Calculated properties

Pt3Cu (P-6m2) by PBEsol -> phonon-induced electrical resistivity parallel to the basal plane at room temperature 7.102 μΩ-cm, c-axis resistivity due to electron-phonon scattering at room temperature 12.17 μΩ-cm, dimensionless electron–phonon coupling λ_el-ph 0.364, electronic mean free path ℓ at room temperature 7.855 nm
SrCd2Ga2 (I4/mmm) by LDA -> DOS near E_F (about ±0.2 eV) 0.337 states/eV per atom
KH (Fm-3m) by PET-OMAD-S (machine-learned potential) -> V/N 22 Å3/atom; vs experimental value: volume 23.15 Å³/atom (diffraction)
BeZrSi (P6_3/mmc) by PET-OMAD-S (machine-learned potential) -> isotropic shear modulus μ (Hill approximation) 117.4 GPa, isotropic Young's modulus in the Voigt–Reuss–Hill (VRH) scheme 271.6 GPa, elastic constant C11 289.9 GPa, elastic constant C12 58.16 GPa, elastic constant C13 60.75 GPa, elastic constant C33 251.3 GPa
smithsonite (ZnCO3) (R-3c), under an applied pressure of 10 GPa by PBEsol -> V/N 9 Å3/atom; vs experimental value: ZnCO3 (R-3c) at ambient pressure: volume 9.39 Å³/atom (diffraction)
antiperovskite Sr3NSb (Pm-3m) by LDA -> minimum optical phonon frequency ω_min at the Γ point (imaginary modes negative) 76.36 1/cm
zinc-blende ZnSe (F-43m), +2% uniaxial strain along [111], other dimensions held by MACE-MPA-0 (machine-learned potential) -> ΔE vs. the undeformed cell 3.102 meV per atom, σ (uniaxial, tension positive) 2.062 GPa
Pb2SnS2Se (I4/mmm), under biaxial strain of -0.75% in the (001) plane by PBEsol -> ε_⊥ (normal to the (001) plane) 0.154 %
WC-type NbN by PBEsol -> elastic constant C33 811.2 GPa, elastic constant C44 234.6 GPa, Poisson's ratio from the Hill-averaged bulk and shear moduli 0.225, polycrystalline longitudinal elastic wave velocity v_l 8.784 km s⁻¹, S-wave velocity of the polycrystalline material 5.236 km s⁻¹, Debye temperature from elastic constants 784.5 K; vs experimental value: NbN (hexagonal epsilon-NbN, P63/mmc): Poisson's ratio 0.272 (ceramic, 300 K, ultrasonic interferometry), longitudinal speed of sound 8.77 km/s (ceramic, 300 K, ultrasonic interferometry), transverse speed of sound 4.91 km/s (ceramic, 300 K, ultrasonic interferometry), Debye temperature 738 K (ceramic, 300 K, from elastic constants, ultrasonic interferometry)
half-Heusler ScAuSn by r2SCAN -> V/N 23 Å3/atom; vs experimental value: volume 22.04 Å³/atom (diffraction)
SrMg2Sb2 (P-3m1) by PBEsol -> V/N 30 Å3/atom; vs experimental value: volume 29.96 Å³/atom (diffraction)
TiTaW2 (P4mm) by AM05 -> V/N 16 Å3/atom
TiSnC2 (P-4m2) by PBE -> hole conductivity effective mass (directional harmonic mean) 0.629 m₀
BeCuS2 (P-4m2) by LDA -> V/N 15 Å3/atom
rock salt HfC (Fm-3m), under an applied pressure of 4 GPa by PBE+SOC -> DOS near E_F (about ±0.2 eV) 0.135 states/eV per atom
K2Te (Fm-3m), at 3 GPa by PBEsol -> isotropic shear modulus μ (Hill approximation) 5.92 GPa, isotropic Young's modulus in the Voigt–Reuss–Hill (VRH) scheme 16.53 GPa, elastic constant C11 35.04 GPa, elastic constant C12 22.84 GPa, elastic constant C44 5.80 GPa